DFT results

[PBE] BeNaP (P4/nmm): calculated band gap = 1.56 eV
[r2SCAN] thiogallate-type Al₂CdS₄: calculated band gap = 3.35 eV [experiment: band gap = 4.2 eV (tetragonal, approximate)]
[r²SCAN+U] TcNiNa₂O₄ (P2/c): calculated band gap = 2.11 eV
[r²SCAN+rVV10] GdIBr (R3m): calculated band gap = 0.56 eV
[r2SCAN] ReCeB₂ (Pnma): calculated band gap = 0.00 eV
[r2SCAN] NiFe₃ (Fm3̄m): calculated band gap = 0.00 eV
[HSE06] NiCa₂O₄ (I4/mmm): calculated band gap = 0.00 eV
[r²SCAN+U] Ni2MnTeO6 (R3): calculated band gap = 1.33 eV
[HSE06] Na2Ni3O6 (C2/m): calculated band gap = 2.15 eV
[r²SCAN+rVV10] RbAlSb2 (Cm): calculated band gap = 1.26 eV
[HSE06] ScRbS₂ (R3̄m): calculated band gap = 2.77 eV
[HSE06] LaSBr (P6₃mc): calculated band gap = 4.39 eV
[r2SCAN] TaTiGdO₆ (P312): calculated band gap = 3.83 eV
[HSE06] TaK₃S₄ (I4̄3m): calculated band gap = 3.48 eV
[DD-RSH-CAM with spin-orbit coupling] wolframite-type GaTaO4 (P2/c): calculated band gap = 6.41 eV [experiment: band gap = 4.61 eV (powder, diffuse reflectance)]
[HSE06] Ni₃K₂Se₄ (Fddd): calculated band gap = 1.66 eV
[PBE] La₂O₅Te (P1̄): calculated band gap = 3.24 eV
[HSE06] Bi₅Ca₄Li₅Na₂ (I4̄): calculated band gap = 1.61 eV
[r2SCAN] NbOCl₂ (C2): calculated band gap = 1.14 eV
[r2SCAN] Rh₃Ca₂O₇ (C2/m): calculated band gap = 0.00 eV
[HSE06] TaON (Pca21): calculated band gap = 2.93 eV [experiment: TaON (phase not stated): band gap = 2.4 eV (n-type)]
[r2SCAN] Au₃Ho (I4/mmm), no spin (remark: 4f levels left out): calculated band gap = 0.00 eV
[DD-r²SCANH with spin-orbit coupling] c-ZrO₂: calculated band gap = 5.56 eV [experiment: band gap = 5.8 eV (cubic fluorite, indirect)]
[HSEsol] InK₃P₂ (Ibam): calculated band gap = 1.53 eV
[GW (G₀W₀@r²SCAN)] PdCa₃Br₄ (P3̄m1), start: r²SCAN: calculated band gap = 1.78 eV
[HSE06+D3] TiZnBi₂O₆ (Amm2): calculated band gap = 2.64 eV
[r2SCAN] NiNa₂C₂ (P3̄m1): calculated band gap = 0.00 eV
[HSE06] ordered Ba₀.₅Sr₀.₅PtO₃ (P3m1): calculated band gap = 3.59 eV
[vdW-DF-cx] TlSnIrBr6 (R3): calculated band gap = 1.39 eV
[HSE06] LiLuAu2Cl6 (P-1): calculated band gap = 3.48 eV
[G0W0 with spin-orbit coupling] BiBaO₂Cl (Cmcm): calculated band gap = 4.73 eV [experiment: band gap = 3.71 eV (powder, UV-vis diffuse reflectance)]
[HSE06] BaTiS3 (Pm-3m): calculated band gap = 0.34 eV [experiment: BaTiS3 (hexagonal, P63cm): band gap = 0.3 eV (approximate value)]